At the r²SCAN+rVV10 level, HfGe4Bi5 (space group Pmm2) shows a volume of 25.7 Å³ per atom.
At the HSE06 level, K2Ba3Pd4O8 (space group Pm) shows a computed band gap of 3.29 eV.
According to r²SCAN, a (10-11)-oriented surface of VN (space group P-62m, #189) has a surface energy of 2.27 J/m².
According to r²SCAN+rVV10, InSe (space group I4/m, #87) has a formation energy of -0.61 eV per atom. When InSe (R3m) is measured, the formation enthalpy is -118 kJ/mol, or -0.6114 eV/atom (powder, 298 K, standard enthalpy from Barin's thermochemical tables).
At the PBEsol level, Ti15MnC13 (space group R3m) shows a volume of 10.8 Å³ per atom.
At the r²SCAN level, Hf3TiN5 (space group Cmcm, #63) shows a density of 10.43 g/cm³, an energy above competing phases of 133 meV/atom, a cohesive energy of 7.06 eV/atom and a states at Fermi level of 0.17 per eV per atom.
At the r²SCAN level, Zr6RuO (space group P-1, #2) shows a shear modulus of 65 GPa and a Young's modulus of 168 GPa.
At the r²SCAN+U level, ZnCo2MnO4 (space group I-42m, #121) shows a density of 5.15 g/cm³ and an energy above competing phases of 15 meV/atom.
According to r²SCAN, MgFeAlSbTe3 (space group Pc, #7) has a largest atomic moment of 3.42 μB, a magnetisation of 0.00 T, a size of the spin polarisation at Fermi level of 0.00 % and a lead of parallel spins over the best other order of -241 meV per magnetic atom.
At the r²SCAN+U level, CuO2 (space group C2/c, #15) shows a shear modulus of 45 GPa and a Young's modulus of 122 GPa.
At the r²SCAN level, a (10-11)-oriented surface of Ti2MoFe6 (space group R-3m, #166) shows a surface energy of 2.59 J/m².
According to r²SCAN, Fe3RhAl4 (space group I4/mmm, #139) has a net magnetic moment of 0.37 μB per atom.